{"compound": "ZnO", "space_group": "F-43m", "system": "-1% biaxial strain in the (111) plane", "method": "PBEsol+D3(BJ)", "strain energy Es [meV per atom]": 1.424, "average in-plane stress (tensile positive) [GPa]": -2.032}
{"compound": "HfTiO4 (hafnium titanate)", "space_group": "Cm", "method": "PW91", "remark": "doubtful: it includes the strain energy of another functional's geometry", "heat of formation [eV/atom]": -3.2, "observed": "HfTiO4 (orthorhombic alpha-PbO2 type, disordered, Pbcn): formation enthalpy -2034 kJ/mol, or -3.513 eV/atom (powder, 298 K, oxide-melt solution calorimetry with tabulated oxide enthalpies)"}
{"compound": "antifluorite Mg2Sn", "space_group": "Fm-3m", "system": "at 4.5 GPa", "method": "PBE+D3(BJ)", "remark": "doubtful: the gap is so narrow that the bands may be crossed or inverted", "calculated band-gap energy [eV]": 0.0, "observed": "Mg2Sn (antifluorite, Fm-3m) at ambient pressure: band gap 0.21 eV (298 K)"}
{"compound": "TaWSe4", "system": "2D sheet, +1% uniaxial strain in its plane, at right angles to a shortest lattice vector", "method": "SevenNet-l3i5 (machine-learned potential)", "strain energy Es [meV per atom]": 0.713, "σ2D (uniaxial, tensile positive) [N/m]": 0.680}